Simulation summary

Mo4IrRhCo2 in P4/mmm by DFT (r2SCAN) -> a-axis length 3.782 Å, c 7.662 Å, D_calc 12.07 g/cc, nearest-neighbor distance averaged over all atoms 2.674 Å
Co2Ni3Pt3Al4 in Pm, under 5 GPa by DFT (r2SCAN) -> a-axis length 5.337 Å, length of lattice vector b 2.761 Å, c 10.48 Å, D_calc 10.89 g/cc, nearest-neighbor distance averaged over all atoms 2.472 Å, minimum first-shell distance around Pt 2.518 Å
Pd5ZnBi in P4/mmm, ε_biax = +2% in the (001) plane by DFT (r2SCAN) -> a-axis length 4.026 Å, c 7.475 Å, D_calc 11.05 g/cc, nearest-neighbor distance averaged over all atoms 2.731 Å, minimum first-shell distance around Zn 2.725 Å, longest Zn bond length in the first coordination shell 2.847 Å
HfZr5C3N3 in Cm by DFT (r2SCAN) -> a-axis length 12.40 Å, length of lattice vector b 3.228 Å, c 7.871 Å, D_calc 7.899 g/cc, nearest-neighbor distance averaged over all atoms 2.295 Å, β angle of the conventional unit cell 108.0 degrees
A15 Cr3Ir by DFT (r2SCAN) -> a-axis length 4.605 Å, D_calc 11.84 g/cc, nearest-neighbor distance averaged over all atoms 2.371 Å [expt.: a = 4.668 Å (A15)]
LaHfNO2 in Pmma by DFT (r2SCAN) -> a-axis length 5.924 Å, length of lattice vector b 3.973 Å, c 5.948 Å, D_calc 8.621 g/cc, nearest-neighbor distance averaged over all atoms 2.149 Å, minimum first-shell distance around N 2.048 Å
FeSeO in P2_1/c, under 5 GPa by hybrid DFT (HSE06) -> a-axis length 5.281 Å, length of lattice vector b 5.181 Å, c 5.296 Å, D_calc 7.116 g/cc, nearest-neighbor distance averaged over all atoms 1.900 Å, minimum first-shell distance around O 1.841 Å
barium lutetium tantalate in P4/mmm by DFT (r2SCAN) -> a-axis length 4.204 Å, c 8.417 Å, D_calc 8.112 g/cc, nearest-neighbor distance averaged over all atoms 2.204 Å
InSc2Al4N7 in R3m, ε_biax = -2% in the (0001) plane by DFT (r2SCAN) -> a-axis length 3.178 Å, c 57.14 Å, D_calc 4.095 g/cc, nearest-neighbor distance averaged over all atoms 1.931 Å, minimum first-shell distance around Sc 2.027 Å, longest Sc bond length in the first coordination shell 2.136 Å
AgBi2S3Cl in P2_1/m, ε_biax = +2% in the (001) plane by DFT-PBEsol -> a-axis length 7.796 Å, length of lattice vector b 4.047 Å, c 10.45 Å, D_calc 6.805 g/cc, nearest-neighbor distance averaged over all atoms 2.661 Å, minimum first-shell distance around Bi 2.587 Å [expt.: AgBi2S3Cl (P21/m): a = 7.765, b = 3.999, c = 10.829 Å (X-ray diffraction, on the paper's own axes)]
C4H10N2S4 in P21/c by r2SCAN+D3(BJ) -> a-axis length 4.069 Å, length of lattice vector b 9.300 Å, c 12.94 Å, D_calc 1.457 g/cc, nearest-neighbor distance averaged over all atoms 1.218 Å, β angle of the conventional unit cell 93.78 degrees
rhombohedral LaFeO3 in R-3c, +1% uniaxial strain along [11-20] by DFT (r2SCAN) (remark: doubtful: the cells may differ in a second way, such as a distortion that only some of them made, so their differences needn't come from the stated change) -> a-axis length 5.569 Å, c 13.55 Å, minimum first-shell distance around La 2.381 Å, longest La bond length in the first coordination shell 3.083 Å